orthorhombic stannous selenide in Pnma by optB86b-vdW -> calculated electronic band gap 0.49 eV; vs experiment: band gap = 0.9 eV (approximate)
ordered GaTe$_{0.5}$Se$_{0.5}$ in P-3m1, free-standing 2D crystal, 2L by HSE06@PBE -> calculated electronic band gap 1.69 eV; vs experiment: GaTe0.5Se0.5 (alloy, monoclinic, C2/m): band gap = 1.8 eV (nanostructure, photoluminescence)
Sc$_2$CaTe$_2$Se$_2$ in P2/m by RPBE -> calculated electronic band gap 0.46 eV
vanadium(IV) oxide, (100)-oriented slab, thickness ~11 Å, Se replacing the outermost O atoms by PW91 -> calculated electronic band gap 0.00 eV